{"formula": "W3MoO12", "sg": "I4mm", "case": "-1.6% uniaxial strain along [110]", "xc": "PET-OMAD-S (machine-learned potential)", "E(ε) − E(0) [meV per atom]": 2.244, "σ (uniaxial, tension positive) [GPa]": -3.155}
{"formula": "WMo3S6Se2", "sg": "#6", "case": "-1% [010] uniaxial strain", "xc": "PBE+D3(BJ)", "orientationally averaged effective hole mass (harmonic average) [m_0]": 0.775, "E(ε) − E(0) [meV per atom]": 1.319, "σ (uniaxial, tension positive) [GPa]": -2.200}
{"formula": "strontium hafnate", "sg": "#221", "case": "at 20 GPa", "xc": "GLLB-SC", "theoretical band gap Eg [eV]": 7.03, "experiment": "SrHfO3 (cubic perovskite, Pm-3m) at ambient pressure: band gap = 6.1 eV"}
{"formula": "Sc2Pd2Pb", "sg": "#127", "xc": "PET-OMat-S (machine-learned potential)", "G_VRH [GPa]": 36.66, "aggregate Young's modulus Y (VRH) [GPa]": 97.16, "C11 [GPa]": 147.4, "C12 [GPa]": 81.09, "C13 [GPa]": 60.13, "C33 [GPa]": 139.2}
{"formula": "hexagonal-diamond Ge", "sg": "P63/mmc", "case": "+2.4% uniaxial strain along [11-20]", "xc": "PET-OMat-S (machine-learned potential)", "lowest optical phonon frequency at Γ (imaginary shown as negative) [cm^-1]": 48.63}
{"formula": "MgScGaO4", "sg": "#160", "case": "-1.5% biaxial strain parallel to (0001)", "xc": "r2SCAN meta-GGA", "unit-cell edge length a [angstrom]": 3.254, "c [angstrom]": 25.43, "mass density [g/cm^3]": 4.338, "mean nearest-neighbour distance [angstrom]": 1.959, "shortest Ga–neighbor distance in the first coordination shell [angstrom]": 1.879, "longest Ga–X distance (X = first-shell neighbor) [angstrom]": 1.980}
{"formula": "Cr2O3", "sg": "R-3c", "case": "+1% biaxial strain in the (0001) plane", "xc": "rigid-ion Morse (force field)", "E(ε) − E(0) [meV per atom]": 2.452, "direction-averaged in-plane stress σip (positive for tension) [GPa]": 3.971}
{"formula": "FeNi5", "sg": "P-3m1", "xc": "DFT (PBEsol)", "net magnetic moment μ [Bohr magnetons per atom]": 0.43}
{"formula": "ZnSnO3", "sg": "R3m", "xc": "SevenNet-l3i5+D3(BJ) (machine-learned potential)", "ΔHf [eV atom⁻¹]": -1.45}
{"formula": "C16 Zr2Ni", "case": "-1.5% biaxial strain parallel to (100)", "xc": "CHGNet 0.3.0 (machine-learned potential)", "V/N [Å³ per atom]": 18.6, "experiment": "unstrained Zr2Ni (I4/mcm): volume = 18.47 Å³/atom (diffraction)"}
{"formula": "tetragonal Ruddlesden-Popper Sr3Hf2O7", "sg": "#139", "xc": "revPBE", "V/N [Å³ per atom]": 15.3}
{"formula": "InGaN2", "sg": "#156", "xc": "PET-OMAD-S (machine-learned potential)", "C44 [GPa]": 55.38}